First-principles data

Zr2N (P42/mnm), -4.5% biaxial strain in the (001) plane by GGA-PBEsol -> out-of-plane strain ε⊥ for the (001) orientation 3.156 %
Hf1 O8 Si2 Zr1 (C222) by GGA-PBE -> atomic volume 11.6 Å^3/atom
Ba1 Mn3 O9 Pr2 (C2/m) by PBE+U -> atomic volume 12.3 Å^3/atom
cubic CaF2, (111) biaxial strain, ε∥ = +1%, ε⊥ = 0 by GGA-PBE -> electron effective mass 0.56 m₀
Hf2 La1 Na1 Te6 (Amm2) by LAK -> electronic density of states near the Fermi level (within about 0.2 eV) 0.069 states/eV per atom
Cd1 Cl2 (R-3m), under biaxial strain of +1% in the (0001) plane by PBE+D3 (remark: doubtful) -> harmonic mean of the directional hole effective masses 1.387 m₀
Ga1 In2 Sb3 (Pm), uniaxial [001] strain of +1.5% by GGA-PBE -> atomic volume 34.6 Å^3/atom
InTe (P63/mmc), +1.6% uniaxial strain along [11-20] by LDA (remark: without LO-TO splitting) -> highest optical phonon frequency at Γ 213 cm-1
Ge2 Hf1 O8 Zr1 (C222) by GGA-PBE (remark: doubtful) -> harmonic mean of the directional hole effective masses 4.707 m₀
Ba1 Te6 Zr1 (Amm2) by PBEsol+D3(BJ) -> electronic density of states near the Fermi level (within about 0.2 eV) 0.393 states/eV per atom
KScZr2O6 (I-42m) by SevenNet-0 (machine-learned potential) -> atomic volume 13.2 Å^3/atom
simple cubic Se by revPBE+D3(BJ) -> K0 82 GPa; vs observed: Se (hexagonal, P3121): bulk modulus 9.1 GPa (298 K)
rhombohedral Sb by r²SCAN -> atomic volume 31.5 Å^3/atom; vs observed: volume 30.20 Å³/atom (diffraction)
rock-salt SnTe (Fm-3m) by GGA-PBEsol -> atomic volume 31.1 Å^3/atom; vs observed: volume 31.11 Å³/atom (diffraction)
B2 MnPd (Pm-3m) by LDA (remark: not the ground state) -> theoretical bandgap 0.00 eV; vs observed: MnPd (P4/mmm): band gap 0 eV (metallic, no gap)
HfZr3O8 (P4/mmm), at 5 GPa by GGA-PBE -> theoretical bandgap 3.58 eV
PdAs2O6 (P-31m), on the lattice of NiAs2O6 by GGA-PBEsol -> elastic constant C33 282.1 GPa, elastic constant C44 19.15 GPa, Poisson's ratio (Hill) 0.413, polycrystalline longitudinal sound velocity 6.791 km/s, shear sound speed (polycrystalline) 2.609 km/s, Debye temperature from elastic constants 412.7 K
Se2 Sn1, atomically thin sheet by optB88-vdW -> IP 6.24 eV
Pt1 S4 Sn1 (P-3m1) by PET-OMAD-S+D3(BJ) (machine-learned potential) (remark: doubtful: it relaxed to a cell whose proportions differ from the given one's by over 8%) -> VRH shear modulus G 32.52 GPa, Hill Young's modulus EH 82.85 GPa, elastic constant C11 172.2 GPa, elastic constant C12 62.35 GPa, elastic constant C13 43.47 GPa, elastic constant C33 45.55 GPa
Ag2 Fe2 O7 Si2 (Ama2) by PBE+U -> enthalpy of formation -2.01 eV per atom
Fe1 Se1, atomically thin sheet, biaxial strain ε∥ = +1.5% by LDA (remark: doubtful) -> electronic density of states near the Fermi level (within about 0.2 eV) 0.653 states/eV per atom, energy relative to the unstrained structure 4.269 meV atom⁻¹, avg. in-plane σ2D (tension > 0) 1.268 N/m
Ba3 O9 Ti2 Zr1 (Amm2) by GGA-PBEsol -> enthalpy of formation -3.27 eV per atom
cubic HfO2 (Fm-3m), at 3 GPa by GW (G0W0 from PBEsol) -> theoretical min. direct gap 5.381 eV; vs observed: HfO2 (monoclinic, P21/c) at ambient pressure: smallest direct gap 5.61 eV (powder, 300 K, diffuse reflectance)
Al1 Hf1 In1 N2 Zr3 (P3m1) by SevenNet-0 (machine-learned potential) -> K0 138 GPa
Al4 N1 P1 Sb2 (R3m), pressurized to 1 GPa by GGA-PBEsol -> atomic volume 21.4 Å^3/atom
Al2 In1 N3 (P3m1) by MACE-MPA-0 (machine-learned potential) -> VRH shear modulus G 87.03 GPa, Hill Young's modulus EH 224.3 GPa, elastic constant C11 317.4 GPa, elastic constant C12 112.0 GPa, elastic constant C13 89.84 GPa, elastic constant C33 375.8 GPa
I2 Mo1 P2 W1 (P-6m2) by PBE+D3(BJ) -> mass density 8.473 g/cc, average distance from each atom to its closest neighbor 2.611 Å, lattice parameter along the a axis 3.328 Å, lattice parameter c 12.17 Å, mean distance d_avg of the 3 nearest atoms from the I site 2.797 Å
24R-SiC, pressurized to 3 GPa by SevenNet-l3i5 (machine-learned potential) -> atomic volume 10.3 Å^3/atom; vs observed: SiC (24-layer polytype, R3m) at ambient pressure: volume 10.37 Å³/atom (diffraction)
In2Ga5P7 (R3m) by GFN1-xTB (tight binding) -> atomic volume 23.3 Å^3/atom
K1 Sb2 (C2/m) by r²SCAN -> atomic volume 37.3 Å^3/atom
Al2 O3 (R-3), under biaxial strain of -3% in the (0001) plane by GGA-PBE -> out-of-plane strain ε⊥ for the (0001) orientation 1.292 %
cubic WO3 by r²SCAN -> K0 258 GPa; vs observed: WO3 (P21/c): bulk modulus 27 GPa